Calculations on rock-salt MnO with DFT-PBE yield a volume of 10.9 Å³/atom. In experiments on it, the volume is 10.99 Å³/atom (diffraction).
Calculations on FeOCl (Pmmn) with DFT-r2SCAN (remark: in its own antiferromagnetic order) yield a net moment of 0.00 μB/atom.
Calculations on W10O29 (P2/m) with PBE+D3 (remark: D3 may have made this false) yield a volume of 14.2 Å³/atom. Experimentally, W10O29 (P2/m) has a volume of 13.67 Å³/atom (diffraction).
With r²SCAN+U, we obtain for MgCr2O4 (Fd-3m) a spin moment of Cr of 2.44 μB. Experiment gives it an ordered moment of 2.2 μB (spinel, for Cr).
Calculations on Ti3AlC2 MAX phase with revPBE (remark: without LO-TO splitting) yield a top optical phonon of 646 cm-1. In the lab, it shows a highest zone-centre phonon of 663 cm⁻¹ (by Raman scattering).
Calculations on NaSc(SeO3)2 (Pnma) with r²SCAN0 yield an energy of formation of -1.88 eV/atom.
Calculations on NaV2O4 (C2/c) with B3LYP yield a calculated band gap of 1.70 eV.
Calculations on FeB-type YNi with r²SCANh yield a volume of 19.9 Å³/atom. When it is measured, the volume is 20.34 Å³/atom (diffraction).
With B3LYP, we obtain for Cs2ZnSn3Se8 (P212121) (remark: it relaxed far from the starting structure) a calculated least direct gap of 2.58 eV. Experiment gives Cs2ZnSn3Se8 (P212121) a band gap of 2.12 eV (orthorhombic).
Calculations on beta-SrCN2 (R-3m) with MS2 yield an energy of formation of -0.81 eV/atom. Experimentally, SrCN2 (phase not stated) has a formation enthalpy of -72.5 kcal/mol, or -0.786 eV/atom (298 K).
Calculations on rock-salt YbS (Fm-3m) with BEEF-vdW yield a TO phonon at Γ of 194 cm⁻¹. Measurements on it find a zone-centre TO phonon of 203 cm⁻¹ (77 K, IR).
Calculations on RuO2 (P42/mnm) with revTPSS yield an energy of formation of -0.98 eV/atom. Experiment gives RuO2 (P42/mnm) a formation enthalpy of -72.8 kcal/mol (298 K).
With r²SCAN+D3, we obtain for Na2Ti2As2O (I4/mmm) an energy of formation of -1.46 eV/atom.
Calculations on KBaB5O9 (P21/c) with optB88-vdW yield a calculated least direct gap of 5.11 eV.
With vdW-DF2, we obtain for L21 Ni2NbGa a volume of 14.4 Å³/atom.
Calculations on hexagonal La2O2S with B3LYP yield a volume of 20.4 Å³/atom. When La2O2S (P-3m1) is measured, the volume is 19.70 Å³/atom (diffraction).
Calculations on trirutile ZnSb2O6 with DFT-HSE06 yield a lattice constant a of 4.683 Å and a lattice constant c of 9.265 Å. Experimentally, it has a = 4.67, c = 9.26 Å (trirutile).
With B3LYP, we obtain for rock-salt NaI a bulk modulus of 14 GPa. Experimentally, NaI (Fm-3m) has a bulk modulus of 15.1 GPa (NaCl structure, 298 K, adiabatic).
Calculations on MgNi3C (Pm-3m) with r²SCAN+D3 yield a volume of 10.7 Å³/atom.
With r²SCAN+D4, we obtain for UO2 (Fm-3m) an isotropic shear modulus of 88.3 GPa, an isotropic Young's modulus of 231 GPa, an isotropic Poisson's ratio of 0.310, an elastic constant C11 of 375 GPa, an elastic constant C12 of 116 GPa and an elastic constant C13 of 116 GPa. Experimentally, it has a shear modulus of 87 GPa (cubic, 293 K, polycrystal average from single-crystal data), a Young's modulus of 230 GPa (cubic, polycrystal, 293 K), a Poisson's ratio of 0.3, a C11 of 396 GPa (298 K, ultrasonic pulse) and a C12 of 121 GPa (single crystal, 300 K).
Calculations on inverse spinel MgFe2O4 (Imma) (r2SCAN+rVV10 optimized structure) with DFT-HSE06 (remark: on the structure from r²SCAN+rVV10, of the electrons alone, at long wavelengths) yield a refractive index of 2.17 and a birefringence of 0.0745. As measured, MgFe2O4 (spinel, Fd-3m) has a refractive index of 2.34 (at 589 nm).
With r²SCANh, we obtain for antifluorite Li2Te (Fm-3m) a calculated least direct gap of 4.30 eV.
With DFT-PBE, we obtain for EuCdGeS4 (Ama2) an energy of formation of -0.96 eV/atom.
Calculations on LiGaSe2 (Pna21) with HSE06+D3 yield a calculated least direct gap of 3.39 eV. Experiment gives it a band gap of 3.3 eV (powder, diffuse reflectance).
With rVV10, we obtain for ZrSeS (P3m1) an energy of formation of -1.46 eV/atom.
With rVV10, we obtain for TlTaS3 (Pnma) a volume of 23.9 Å³/atom. Experiment gives TlTaS3 (Pnma) a volume of 22.97 Å³/atom (diffraction).
With DFT-PBEsol, we obtain for zinc-blende BN (geometry optimized with r2SCAN) (remark: on the structure from r²SCAN) an electronic permittivity of 4.64. Measurements on it find an electronic permittivity of 4.5 (zincblende).
With DFT-HSE06, we obtain for L12 NbRh3 an energy of formation of -0.71 eV/atom.
Calculations on rock-salt NbC (Fm-3m) with DFT (LDA) (remark: the same as its TO mode, since it is a metal in this method) yield a LO phonon at Γ of 551 cm⁻¹.
With r²SCANh, we obtain for skutterudite CeRu4P12 an energy of formation of -0.83 eV/atom.
Calculations on Zn2PN3 (Cmc21) with BLYP yield an energy of formation of -0.25 eV/atom.
Calculations on CaC2 (I4/mmm) with HSEsol yield a lattice constant a of 3.832 Å and a lattice constant c of 6.344 Å. Experimentally, it has a = 3.87, c = 6.37 Å (C11 tetragonal).